First-principles data

With HSE, we obtain for Zn2Cu2Sr3As4 (P-3m1, trigonal) (+2.4% biaxial strain in the (0001) plane) (remark: doubtful) a calculated lowest direct band-gap energy E_dir of 0.383 eV. Calculations on CO2 (Pbcn) with HSE06+D3 yield a calculated lowest direct band-gap energy E_dir of 8.334 eV and an orientationally averaged effective hole mass (harmonic average) of 3.485 mₑ. With HSE, we obtain for Al4Ga3In3P6Sb4 (Cm, monoclinic) a calculated lowest direct band-gap energy E_dir of 0.260 eV. Calculations on Xe (P63/mmc, hexagonal) (at 8 GPa) with DD-RSH-CAM yield a calculated lowest direct band-gap energy E_dir of 9.444 eV. Measurements on Xe (solid, Fm-3m) at ambient pressure find a band gap of 9.28 eV (exciton absorption spectrum). Calculations on BaSr3Hf4O12 (Amm2) with HSE (remark: doubtful: the pseudopotential, basis or grid may have caused an error) yield a calculated lowest direct band-gap energy E_dir of 5.079 eV. Calculations on InSb3S2Te4 (Pm, monoclinic) with GW (G0W0 from HSE06) yield a calculated lowest direct band-gap energy E_dir of 1.135 eV. With r2SCAN+rVV10, we obtain for Al5In2As4P3 (R3m, rhombohedral) (at 2 GPa) a calculated lowest direct band-gap energy E_dir of 1.638 eV. With HSE, we obtain for Ga2AuAgSe4 (I-4, tetragonal) (+2.25% uniaxial strain along [100]) a calculated lowest direct band-gap energy E_dir of 0.800 eV, a strain energy Es of 1.503 meV/atom and a uniaxial stress (tension positive) of 0.900 GPa. With WC, we obtain for a free-standing 2D crystal of GaInSSe (+0.75% biaxial strain in its plane) a calculated lowest direct band-gap energy E_dir of 2.159 eV. With r²SCAN, we obtain for Bi3Sr4SbO14 (C2/m, monoclinic) (on the lattice of Ca4Bi3SbO14) a calculated lowest direct band-gap energy E_dir of 1.352 eV. With evGW0@r2SCAN, we obtain for Hg2Be3Se3Te2 (Cm) a calculated lowest direct band-gap energy E_dir of 1.592 eV. Calculations on C4H8N10O8 (P-1, triclinic) (+0.8% biaxial strain in the (010) plane) with ωB97X yield a calculated lowest direct band-gap energy E_dir of 8.692 eV. Calculations on GaSeBr7 (Pc, monoclinic) with HSE06+D3(BJ) yield a calculated lowest direct band-gap energy E_dir of 3.193 eV. Calculations on SnZrLaKO6 (I-4, tetragonal) with HSE06@PBE yield a calculated lowest direct band-gap energy E_dir of 5.978 eV. Calculations on ordered ZnSe0.5S0.5 (P-4m2, tetragonal) with GGA-PBEsol yield a calculated lowest direct band-gap energy E_dir of 1.549 eV. Calculations on HfTl2Cl4Br2 (C2/m, monoclinic) with HSE yield a calculated lowest direct band-gap energy E_dir of 4.794 eV and an orientationally averaged effective hole mass (harmonic average) of 1.484 mₑ. Calculations on HfSiO4 (Cmmm, orthorhombic) with HSE yield a calculated lowest direct band-gap energy E_dir of 3.567 eV, a Voigt–Reuss–Hill shear modulus of 148.2 GPa, an aggregate Young's modulus Y (VRH) of 376.6 GPa, a polycrystalline Poisson's ratio ν (Hill average) of 0.271, a longitudinal acoustic velocity (polycrystalline average) of 7.947 km/s and an aggregate shear-wave velocity VS of 4.455 km/s. Experimentally, HfSiO4 (I41/amd) has a Young's modulus of 297 GPa (powder, nanoindentation). With PBE0, we obtain for As2Se3 (C2/m, monoclinic) (-1% uniaxial strain along [010]) a calculated lowest direct band-gap energy E_dir of 1.643 eV. As measured, unstrained As2Se3 (phase not stated) has a smallest direct gap of 2.2 eV (single crystal, optical absorption and photoconduction). With HSE, we obtain for BiSbO2Se (Cmmm, orthorhombic) (-1.5% biaxial strain in the (001) plane) a calculated lowest direct band-gap energy E_dir of 1.622 eV. Calculations on NaH3NBr (P21) with DD-PBE0 yield a calculated lowest direct band-gap energy E_dir of 7.463 eV. With HSE, we obtain for GeSi2 (P-3m1, trigonal) (-2.4% biaxial strain in the (0001) plane) a calculated lowest direct band-gap energy E_dir of 1.574 eV, a strain energy Es of 18.30 meV/atom and a mean in-plane normal stress in the tension-positive convention of -5.942 GPa. Calculations on HfSe2 (R-3m, rhombohedral) with HSE06+D3(BJ) yield a calculated lowest direct band-gap energy E_dir of 2.215 eV. In the lab, HfSe2 (1T, P-3m1) shows a smallest direct gap of 2.02 eV (reflectivity). With HSE, we obtain for BaSiS3 (C2/m, monoclinic) a calculated lowest direct band-gap energy E_dir of 4.108 eV and an orientationally averaged effective hole mass (harmonic average) of 1.563 mₑ. Calculations on Be2Si2P3As (C2, monoclinic) with sX-LDA yield a calculated lowest direct band-gap energy E_dir of 1.406 eV and an orientationally averaged effective hole mass (harmonic average) of 0.283 mₑ.